Computed values

Formula & Space group & Case & observed & Functional & Calculated bandgap [eV] \\
\hline
ZrSnTe$_4$ & P2/m, no. 10 & atomically thin sheet, 2L & - & r²SCAN+rVV10 & 0.0 \\
(1 1 0) β-lithium antimonide surface & - & 13.9 Å thin film & bulk Li3Sb (β, Fm-3m): band gap = 1.25 eV & HSEsol & 1.6 \\
zirconium disilicide (ZrSi$_2$) & Cmcm, no. 63 & - & band gap = 0 eV (metallic, no gap) & PBE & 0.0 \\
HfW$_3$O$_8$ & P1, no. 1 & - & - & revTPSS & 0.0 \\
iron (Fe) & - & (111) slab, thickness ≈ 7 Å, Ru substituted for the outermost Fe & - & LDA (VWN) & 0.0 \\
diamond cubic Si & Fd-3m & (111) surface, 15.7 Å film, hydrogen-capped & bulk Si (cubic, Fd-3m): band gap = 1.12 eV (298 K) & HSE06 & 1.5 \\
WMoSe$_4$ & Pmma, no. 51 & - & Mo0.5W0.5Se2 (monolayer, P63/mmc): optical gap = 1.65 eV (monolayer, 12 K, photoluminescence) & PBE0@PBE & 1.9 \\
InGaSe2 & R3m & sheet, 2 layers & - & HSE06 & 1.8 \\
wurtzite AlAs & P63mc & (11-20) surface, 12.0 Å film & bulk AlAs (F-43m): band gap = 2.15 eV (300 K) & PBE0@PBE & 2.9 \\
SnSSe & C2/m, no. 12 & - & SnSSe (alloy, P-3m1): band gap = 1.59 eV (nanostructure, diffuse reflectance) & r²SCAN+rVV10 & 1.0 \\
Mg$_2$ZnO$_3$ & P-3m1, no. 164 & - & - & HSE06 & 4.9 \\
(11-20) HgZnTe$_2$ surface & R3m, no. 160 & 8.9 Å thin film & - & PBE & 1.2 \\
gadolinium scandate (GdScO$_3$) & P-3m1, no. 164 & - & - & r2SCAN & 3.8 \\
PbSnO2 & P4/nmm & sheet, 1 layer & - & PBE0@PBE & 4.1 \\
NaNbSeS & P-6m2 & (11-20) surface, 3.4 Å film & - & PBE & 0.0 \\
TaWSi$_4$ & - & (010) slab, ~8 Å slab cut parallel to {001} of the tetragonal parent structure, with Ge occupying the outermost Si sites & - & LDA & 0.0 \\